- Cl6 P1 Rb1 in C2/m: DFT-r2SCAN volume per atom 29 A^3/atom
- SrCO3 in R3m, -1% uniaxial strain along [1-100]: HSE12s calculated E_gap 6.7 eV
- Ca3 Cu2 Mg1 in P4/mmm, -0.5% biaxial strain parallel to (100): DFT-PBEsol (remark: without LO-TO splitting) top zone-centre optical mode 212 1/cm
- Au2 Re1 Ti3 in P4/mmm: DFT-r2SCAN D_calc 12.21 g cm⁻³, mean nearest-neighbour distance 2.741 angstrom, unit-cell parameter a 3.118 angstrom, lattice constant c 10.12 angstrom, average of the 14 shortest interatomic distances from the Au site 3.008 angstrom
- Sn2GeSi5 in P3m1, -0.8% biaxial strain in the (0001) plane: DFT-HSE06 (remark: doubtful) calculated E_gap 0.3 eV
- BiTeF in P3m1, +1.6% uniaxial strain along [11-20], other dimensions held: DFT (LDA) (remark: doubtful: it relaxed to a cell whose proportions differ from the given one's by over 8%; without LO-TO splitting) top zone-centre optical mode 187 1/cm
- delafossite copper(I) aluminate in R-3m, +3% biaxial strain parallel to (10-10): DFT-r2SCAN (remark: without LO-TO splitting) top zone-centre optical mode 711 1/cm; vs expt.: unstrained CuAlO2 (delafossite, R-3m): highest zone-centre phonon = 767 cm⁻¹ (powder, Raman spectroscopy)
- As1 Ga2 In1 Sb2 in P3m1, -2.4% biaxial strain parallel to (0001): DFT (LDA) volume per atom 27 A^3/atom
- Cu1 Ru1 V1 Zn1 in F-43m: HSEsol (remark: doubtful) volume per atom 13 A^3/atom
- Ge4 Hf1 Mo1 in C2/m: DFT (LDA) E_f -0.3 eV/atom
- Cd6 Mg1 Se6 Te1 in R3m: DFT-r2SCAN directional harmonic mean hole mass ⟨1/m_h*⟩⁻¹ 0.456 m_e
- LuIn2AuO6 in P-1: vdW-DF-cx E_f -1.8 eV/atom
- Au1 C2 K1 in P4_2/mmc: DFT-r2SCAN calculated E_gap 2.2 eV
- Nb4 P3 Rh4 Sb1 in P-43m: DFT-r2SCAN volume per atom 17 A^3/atom
- Ca1 I6 Mg2 in C2/m: r²SCAN+D3(BJ) lowest zone-center optical phonon frequency (negative if imaginary) 36.52 1/cm
- In5Sn in C2: DFT-HSE06 (remark: doubtful: it includes the strain energy of another functional's geometry) E_f 0.0 eV/atom
- Hf2 N2 Nb1 in R-3m: DFT-PBEsol volume per atom 13 A^3/atom
- In1 Ti3 Zn2 in P4/mmm: HSEsol calculated E_gap 0.0 eV
- Al8 As3 P4 Sb1 in P3m1, uniaxial strain ∥ [11-20]: -2.25%: DFT-r2SCAN strain energy 4.505 meV atom⁻¹, uniaxial normal stress (compression negative) -2.891 GPa
- NbBS in R-3m: rVV10 volume per atom 14 A^3/atom
- F6 Ga1 Y1 in Fm-3m, ε_biax = +2% in the (001) plane, all other strains zero: DFT-PBEsol (remark: without LO-TO splitting) top zone-centre optical mode 601 1/cm
- Bi1 Li3 S4 in I-42m: r²SCAN+SOC calculated lowest direct bandgap 1.417 eV
- Y5InN6 in P2/m: DFT-PBEsol (remark: doubtful) ε(0) 61
- Co1 Mn2 Sn3 in Cmmm: DFT-PBEsol K_0 124 GPa
- Ta4P4TeSe3 in C2: DFT-r2SCAN calculated E_gap 0.0 eV
- Sr2Cu2GeSi in P4mm: optB86b-vdW DOS near E_F (about ±0.2 eV) 0.502 states/eV per atom
- Co2 Ni2 Ru1 in R-3m, +1.6% biaxial strain parallel to (0001): HISS (remark: doubtful) strain energy 5.383 meV atom⁻¹, mean biaxial stress (tension positive) 3.934 GPa
- Au2 Ca1 In1 S4 in I-42m: BEEF-vdW DOS near E_F (about ±0.2 eV) 0.141 states/eV per atom
- Cu1 Hg3 in Pm-3m: r²SCAN+SOC DOS near E_F (about ±0.4 eV) 0.344 states/eV per atom
- Ti4InSiC2 in P-6m2: DFT (LDA) volume per atom 13 A^3/atom
- Ca1 Cd1 Si1 in F-43m: HSE12s calculated E_gap 0.9 eV
- NaCl-type barium monoxide, +2.4% biaxial strain parallel to (001): DFT-PBEsol strain energy 9.926 meV atom⁻¹, mean biaxial stress (tension positive) 3.015 GPa